{"formula": "Mn3GaN", "sg": "Pm-3m", "case": "+1.5% biaxial strain in the (001) plane, other dimensions held", "xc": "PBE", "net magnetic moment μ [μ_B/atom]": 0.6}
{"formula": "CoGe3Ni2Si3", "sg": "I-4m2, no. 119", "xc": "PET-OMat-S (machine-learned potential)", "incompressibility [GPa]": 135}
{"formula": "ZrSiO4", "sg": "P21", "xc": "PW91", "calculated E_g [eV]": 2.5, "observed": "ZrSiO4 (body-centred tetragonal, I41/amd): band gap 6.5 eV (approximate experimental value)"}
{"formula": "CaB6", "sg": "Pm-3m", "xc": "PET-OMAD-S (machine-learned potential)", "atomic volume [Å³/atom]": 10, "observed": "volume 10.17 Å³/atom (diffraction)"}